[HSE06 hybrid DFT] Pb4Sn3S7 (Cm, #8), Sb(S) center (site 2 of 7), 1 of 21 replaced: calculated widest gap near the Fermi level = 0.454 eV, calculated gap between filled and empty levels = 0.000 eV
[DFT (PBEsol)] scheelite-type CaMoO4, vanadium at the Ca position, 1 of 8 replaced (remark: doubtful: two programs disagree under PBEsol): largest spin moment on one atom = 1.939 μB
[HSE03] Ta4Mo3(0001) surface (R-3m, #166), t_film = 6.5 Å (remark: doubtful): density of states within about 0.2 eV of the Fermi level = 1.074 states/eV per atom
[SevenNet-l3i5 (machine-learned potential)] Nb2Mo3WCr2N4 (I4mm, #107): highest zone-centre vibration of the computed cell = 844.9 cm⁻¹, energy of mixing from NbMo2CrN2 and NbW2CrN2 in the P4mm structure = 13.58 meV/atom
[SG4] Cu5Ge(100) surface (C2/m, #12), t_film = 7.6 Å (remark: doubtful: it includes the strain energy of another functional's geometry): surface energy = 1.65 J/m²
[LAK] GeSi11 (P31m, #157), neutral Li(i) center, 36-atom supercell, Si-rich conditions (remark: doubtful: it includes the strain energy of another functional's geometry): formation energy = 0.80 eV
[DFT (PBEsol)] La5Au (P4/mmm): elastic constant C33 = 42.89 GPa, elastic constant C44 = 25.87 GPa, Poisson's ratio (Hill average) = 0.264, longitudinal speed of sound in a polycrystal = 2.732 km/s, transverse speed of sound in a polycrystal = 1.547 km/s, elastic Debye temperature = 163.0 K
[HSE06 hybrid DFT] Sr3Ta4O12 (Im-3, #204), Zr(Sr) center, 1 of 6 replaced (remark: doubtful): substitution energy = 4.47 eV
[DFT (PBEsol)] Y6BiSe5 (C2/m, #12): density of states within about 0.4 eV of the Fermi level = 0.446 states/eV per atom, shear modulus (Hill average) = 37.52 GPa, Young's modulus (Hill average) = 97.34 GPa, Poisson's ratio (Hill average) = 0.297, longitudinal speed of sound in a polycrystal = 4.476 km/s, transverse speed of sound in a polycrystal = 2.404 km/s
[PBE0] CaB2S4 (Cccm, #66), Sc(Ca) center, 1 of 6 replaced: calculated widest gap near the Fermi level = 1.985 eV, calculated gap between filled and empty levels = 1.878 eV, net spin moment of the cell = 1 μB, largest spin moment on one atom = 0.658 μB
[DFT (PBEsol)] Fe3In(0001) surface (P63/mmc, #194), t_film = 8.4 Å: magnetic moment = 1.77 μB per atom
[r2SCAN meta-GGA] Hf2Mn3Fe (R-3m), neutral Hf-on-Fe antisite, 24-atom cell, from the pure elements: formation energy = 1.38 eV
[DSH] orthorhombic CaGeO3 perovskite, Pb(Ge) center, 1 of 8 replaced: calculated widest gap near the Fermi level = 4.722 eV, calculated gap between filled and empty levels = 4.722 eV
[MACE-MPA-0 (machine-learned potential)] YBiSe (P4/nmm, #129): lowest optical phonon at the zone centre (negative if imaginary) = 44.66 cm⁻¹
[DFT (PBEsol)] Mg3Y3Cu2Ga (P-62m): density of states within about 0.4 eV of the Fermi level = 0.734 states/eV per atom
[TPSS] TaMn4Ru (F-43m, #216), Ag(Ru) center, 1 of 4 replaced (remark: doubtful: the average over energy may be far from the value at the Fermi level itself, and can even change the other way): density of states within about 0.4 eV of the Fermi level = 1.297 states/eV per atom
[DFT (PBEsol)] half-Heusler ZrNiBi(110) surface, t_film = 6.6 Å: surface energy = 1.09 J/m²
[OFR2] Zr3TiN4 (Cmmm), neutral Ti vacancy, 32-atom cell, from the pure elements (remark: doubtful: it includes the strain energy of another functional's geometry): formation energy = 2.72 eV
[r²SCAN+D3(BJ)] 1T-NbS2: lattice constant a = 3.370 Å, lattice constant c = 5.879 Å; vs experiment: NbS2 (P-3m1): a = 3.42, c = 5.938 Å (film, 293 K, synchrotron powder XRD)
[r²SCAN+D3(BJ)] V2O5 (C2/m, #12), atomically thin sheet, 2 monolayers: cleavage energy = 0.49 J/m²
[DFT (PBEsol)] Pb2CdS3 (Immm, #71): calculated smallest direct gap = 1.131 eV
[r²SCAN+D3(BJ)] CdGaSbTe(11-20) surface (R3m, #160), t_film = 4.4 Å (remark: doubtful: it includes the strain energy of another functional's geometry): surface energy = 0.41 J/m²
[HSE06 hybrid DFT] rutile MoO2(101) surface (P42/mnm, #136), t_film = 7.8 Å (remark: doubtful): calculated band gap = 0.00 eV
[DFT (PBEsol)] BeMg2ZnS4 (C2) (remark: doubtful: it relaxed to a cell whose proportions differ from the given one's by over 8%): calculated band gap = 3.23 eV
[HSE06 hybrid DFT] Lu4PdAuCu2 (Pm, #6): volume = 21.5 Å³ per atom
[r2SCAN meta-GGA] Ti4Cu3Al (P4mm, #99): lattice constant a = 2.995 Å, lattice constant c = 13.11 Å
[rev-vdW-DF2] TaMoB(001) surface (Cmcm, #63), t_film = 7.9 Å (remark: doubtful: it includes the strain energy of another functional's geometry): surface energy = 3.85 J/m²
[r2SCAN meta-GGA] CaPtSi (P213, #198): lattice constant a = 6.344 Å, density = 6.847 g/cm³, mean distance to the nearest neighbour = 2.598 Å, mean distance from Si to its 3 nearest neighbours = 2.311 Å; vs experiment: a = 6.32 Å
[HSE06 hybrid DFT] RhPd4 (R-3m), (10-11) surface, 9.4 Å film: density of states within about 0.2 eV of the Fermi level = 1.029 states/eV per atom
[HSE06 hybrid DFT] ScZrN2 (P4/mmm, #123), Mo(Sc) center, 1 of 8 replaced: density of states within about 0.4 eV of the Fermi level = 0.222 states/eV per atom
[vdW-DF2] Y3Sc3AsS5 (Cm): density of states within about 0.4 eV of the Fermi level = 0.505 states/eV per atom
[PET-OMAD-S (machine-learned potential)] TaSn2S3Te2Se (Cm, #8) (remark: doubtful: it includes the strain energy of another functional's geometry): energy of mixing from TaSn2S3Se3 and TaSn2S3Te3 in the Cm structure = -3.129 meV/atom